DFT results

Ti6PdSn (Pm-3) | DFT (r2SCAN) (remark: doubtful: the average over energy may be far from the value at the Fermi level itself, and can even change the other way) | D(E) averaged from about 0.2 eV below to about 0.2 eV above EF: 1.043 states/eV per atom
GdKO2 (R-3m) | HSE12s | atomic volume: 19.4 Å3/atom
ZrCu5 (F-43m) | EAM (force field) | atomic volume: 12.9 Å3/atom
SrZnWO5 (C2/c) | hybrid DFT (HSE06) | formation energy from the elements: -2.32 eV atom⁻¹
ScAlN2 (Pmmn), +3% uniaxial strain along [100], other dimensions held | hybrid DFT (HSE06) | calculated band gap Eg: 2.03 eV
Sn2Te2Se (C2/m) | rVV10 | D(E) averaged from about 0.4 eV below to about 0.4 eV above EF: 0.540 states/eV per atom
tetragonal PbTiO3 | DFT-PBEsol (remark: doubtful: two programs disagree under PBEsol) | total (electronic + ionic) dielectric constant: 61.8 [experiment: static permittivity = 203 (eps33, constant stress, poled)]
LiZrIrNi (F-43m) | r2SCAN-L | atomic volume: 14.9 Å3/atom
Nb4N5 (I4/m), +1.6% (001) biaxial strain | HSEsol | calculated band gap Eg: 0.00 eV
Cs3K2AgSb2 (R-3m) | DFT (LDA) | atomic volume: 37.8 Å3/atom
InRh2NiC (P4/mmm), at the lattice parameters of MgRh2NiC | LDA (VWN) | net magnetization: 0.00 μB per atom
ordered Al0.25In0.75P (P-43m), -1% axial strain in the [111] direction | PET-MAD-S 1.6 (machine-learned potential) | atomic volume: 24.2 Å3/atom
La3FeBi (R3m), -1% (0001) biaxial strain | MACE-MPA-0 (machine-learned potential) | lowest zone-center optical phonon frequency (negative if imaginary): 45.11 cm⁻¹
ordered In0.25Ga0.75P0.25Sb0.75 (P3m1) | rVV10+SOC | atomic volume: 29.6 Å3/atom
TeS2 (R-3m) | GW (G0W0 from HSE06) | calculated direct band gap: 1.153 eV
Lu2C3N6 (R-3c) | PET-MAD-S 1.6 (machine-learned potential) | atomic volume: 15.3 Å3/atom [experiment: volume = 15.13 Å³/atom (293 K, diffraction)]
TiPt6Pd (P4/mmm), at a pressure of 15 GPa | PET-OMAD-S (machine-learned potential) | atomic volume: 14.0 Å3/atom
Al3NP2 (P63mc) | DFT (r2SCAN) | atomic volume: 16.9 Å3/atom
Hf4NiCu (P4/mmm) | SevenNet-0 (machine-learned potential) | formation energy from the elements: -0.23 eV atom⁻¹
In4NAs3 (Pmm2) | DFT (r2SCAN) | formation energy from the elements: -0.21 eV atom⁻¹
zinc-blende BeS, -0.75% (110) biaxial strain | DSH | calculated band gap Eg: 4.54 eV [experiment: unstrained BeS (F-43m): band gap = 5.5 eV]
MgPt2Ni (Cmmm) | hybrid DFT (HSE06) | D(E) averaged from about 0.2 eV below to about 0.2 eV above EF: 0.238 states/eV per atom | spin polarization near the Fermi level: -12.08 % | largest atomic spin magnetic moment: 1.342 μ_B
ordered LiAlSe1.5Te0.5 (C2) | WC | electron effective mass m*: 0.25 m₀
MgZrIrNi (F-43m) | PET-OMat-S (machine-learned potential) | isotropic aggregate VP: 4.606 km/s | transverse elastic wave velocity in the polycrystal: 2.058 km/s | θD from the mean sound velocity: 274.1 K